First-principles data

Pt2NbIn [P4/mmm] by DFT-r2SCAN => volume per atom 16.9 Å³/atom
CdAu2SiSe3Te [Cm] by DFT-r2SCAN => directionally averaged hole effective mass (harmonic mean) 0.477 m0
chromium(III) selenide (Cr2Se3) [P-31c], +3% biaxial strain in the (0001) plane, other dimensions held by DFT-r2SCAN => net magnetic moment μ 1.20 Bohr magnetons per atom
Cd7S5SeTe [R3m] by DFT-r2SCAN => crystallographic density Dx 6.272 g/cm3, average distance from each atom to its closest neighbor 2.766 angstrom, unit-cell parameter a 3.940 angstrom, lattice constant c 68.16 angstrom, mean Cd-site bond distance (CN = 6) 2.797 angstrom
C6H14P4O4Te2 [P-1], -1.2% biaxial strain in the (001) plane by HSE06+D3(BJ) => electron band mass 0.79 m0
Zr2I4BrCl [Pm] by vdW-DF-C09 (remark: doubtful: it includes the strain energy of another functional's geometry) => formation energy from the elements -1.65 eV/atom
Cu3AsSe4 [Pc] by DFT-PBEsol => formation energy from the elements -0.09 eV/atom [lab value: Cu3AsSe4 (I-42m): formation enthalpy -146.3 kJ/mol, or -0.1895 eV/atom (powder, 298 K, EMF)]
Al2CoCu [P4/mmm] by WC => calculated band-gap energy 0.00 eV
Hg2Sn4S3Te3 [Pm], at 1 GPa by DFT-PBEsol => volume per atom 28.0 Å³/atom
Lu2Ba2O5 [P4/mmm] by DFT-PBEsol (remark: without LO-TO splitting) => ω_max(Γ) 723 cm⁻¹
Pt7MnSi2 [I4/mmm], -1% uniaxial strain along [001] by DFT-PBEsol => average DOS within approximately ±0.2 eV of the Fermi level 0.439 states/eV per atom, spin polarization near EF 10.06 %, highest spin magnetic moment among all atomic sites 3.748 μB, strain energy Es 1.062 meV/atom, tension-positive uniaxial stress -1.962 GPa
VFeSc2O6 [R3] by DFT-PBEsol (remark: doubtful) => volume per atom 10.6 Å³/atom